Q: What does GFN1-xTB (tight binding) give for In3Ga3Al2P8 [C2]?
A: The cell volume per atom is 23 Å³/atom.

Task: estimate the MACE-MPA-0 (machine-learned potential) result for WNb [#67].
Answer: cell volume per atom 17 Å³/atom

Task: estimate the PET-OMat-S (machine-learned potential) result for BiAlV [#151].
Answer: cell volume per atom 19 Å³/atom

Q: What does PET-OMat-S (machine-learned potential) give for half-Heusler IrTiSb?
A: The cell volume per atom is 20 Å³/atom.

Task: estimate the r2SCAN result for SnGe2N4 [#11].
Answer: cell volume per atom 14 Å³/atom

Task: estimate the LDA result for IrPd3 [P21/m].
Answer: cell volume per atom 14 Å³/atom

Q: What does PET-OMat-S (machine-learned potential) give for TiAs [#194]?
A: The cell volume per atom is 17 Å³/atom.

Q: What does PET-OMat-S (machine-learned potential) give for rutile RuO2?
A: The cell volume per atom is 11 Å³/atom.
In experiments on RuO2 (P42/mnm), the volume is 10.45 Å³/atom (diffraction).

Task: estimate the PBEsol result for AlGa2P2As [#44].
Answer: cell volume per atom 21 Å³/atom

Q: What does PET-OMAD-S+D3(BJ) (machine-learned potential) give for Cd2SeTe [P3m1]?
A: The cell volume per atom is 30 Å³/atom.

Q: What does PBEsol give for chalcopyrite MgSiAs2?
A: The cell volume per atom is 23 Å³/atom.

Task: estimate the rev-vdW-DF2 result for Ge2SSe [P21/m].
Answer: cell volume per atom 22 Å³/atom

Task: estimate the SevenNet-0 (machine-learned potential) result for AlNiRuTa [#99] (remark: doubtful: it relaxed to a cell whose proportions differ from the given one's by over 8%).
Answer: cell volume per atom 14 Å³/atom

Task: estimate the MACE-MPA-0+D3(BJ) (machine-learned potential) result for ordered InSe0.5S0.5 [#156].
Answer: cell volume per atom 29 Å³/atom

Task: estimate the r2SCAN result for NiPdSi2 [#31].
Answer: cell volume per atom 13 Å³/atom

Q: What does rev-vdW-DF2 give for PbSi3C3Sn [R3m]?
A: The cell volume per atom is 15 Å³/atom.

Q: What does PET-OMat-S (machine-learned potential) give for NiFe3B2 [#42]?
A: The cell volume per atom is 9 Å³/atom.

Task: estimate the PET-OMAD-S+D3(BJ) (machine-learned potential) result for GaSe [P-6m2].
Answer: cell volume per atom 23 Å³/atom
Measurements on it find a volume of 24.14 Å³/atom (diffraction).

Q: What does PET-OMat-S (machine-learned potential) give for IrRu [#123]?
A: The cell volume per atom is 14 Å³/atom.

Q: What does r2SCAN give for CuPt-ordered InP0.5As0.5?
A: The cell volume per atom is 27 Å³/atom.

Task: estimate the SevenNet-0+D3(BJ) (machine-learned potential) result for BiSbSe2Te [R3m].
Answer: cell volume per atom 29 Å³/atom

Task: estimate the PBEsol result for In2GeSiO7 [Cm].
Answer: cell volume per atom 12 Å³/atom

Task: estimate the PBE result for Mg8As4BrCl3 [#166].
Answer: cell volume per atom 22 Å³/atom

Task: estimate the revPBE+D3(BJ) result for SnPbO2 [#129].
Answer: cell volume per atom 19 Å³/atom

Q: What does LDA give for Si2GeC [P-4m2]?
A: The cell volume per atom is 15 Å³/atom.

Q: What does PET-OMAD-S (machine-learned potential) give for ordered Hf0.5Ti0.5Si2 [#38]?
A: The cell volume per atom is 15 Å³/atom.

Task: estimate the MACE-MPA-0 (machine-learned potential) result for Ni2Pd3PtSi3 [#38].
Answer: cell volume per atom 13 Å³/atom

Task: estimate the PBE result for Ta2ScYO8 [#3].
Answer: cell volume per atom 13 Å³/atom

Q: What does PBE give for V4TaHf [#166]?
A: The cell volume per atom is 16 Å³/atom.

Q: What does SevenNet-l3i5 (machine-learned potential) give for Mn2CdS4 [#227] (remark: not the ground state)?
A: The cell volume per atom is 20 Å³/atom.

Task: estimate the PET-MAD-S 1.6 (machine-learned potential) result for Al4As3F3 [#8].
Answer: cell volume per atom 18 Å³/atom

Q: What does PBE give for tetragonal NbLaO4?
A: The cell volume per atom is 14 Å³/atom.
In the lab, NbLaO4 (C2/c) shows a volume of 13.85 Å³/atom (diffraction).